Simulation summary

Q: What does r²SCAN give for the (001) orthorhombic BaZr2O5 surface (Pnma)?
A: The γ_surf is 0.92 J/m2.

Task: estimate the derived from a search for surface states (r²SCAN) result for orthorhombic perovskite LaYO3 (remark: may differ on a face or cut of like energy).
Answer: semilocal E_g(surface)/E_g(bulk) 72 %

Q: What does r²SCAN+rVV10 give for the (131) orthorhombic Tl2PbSb surface (Pbcm)?
A: The γ_surf is 0.43 J/m2.

Task: estimate the r²SCAN+rVV10 result for the (110) cubic ZrTi surface (Pm-3m).
Answer: workfunction 4.22 eV

Task: estimate the r²SCAN result for hexagonal YMgGa (P-62m).
Answer: net magnetization 0.00 μ_B/atom

Task: estimate the a hybrid's calculation of manganese's light (HSE06 ΔSCF on r²SCAN+U's structure, scaled to measurement) result for Zn2PN3 (Cmc21).
Answer: Mn²⁺ emission energy 1.873 eV

Task: estimate the r²SCAN+U result for triclinic LiCa3Co16O32 (P1) (remark: the magnetic order is undecided).
Answer: max. atomic moment 3.01 μB and μ_0M_s 0.02 T

Task: estimate the r²SCAN result for orthorhombic Sc2GaTe (Cmcm).
Answer: density 5.28 g cm⁻³, energy relative to competing phases 3 meV/atom, cohesive energy 4.31 eV per atom and Fermi-level density of states 0.69 per eV per atom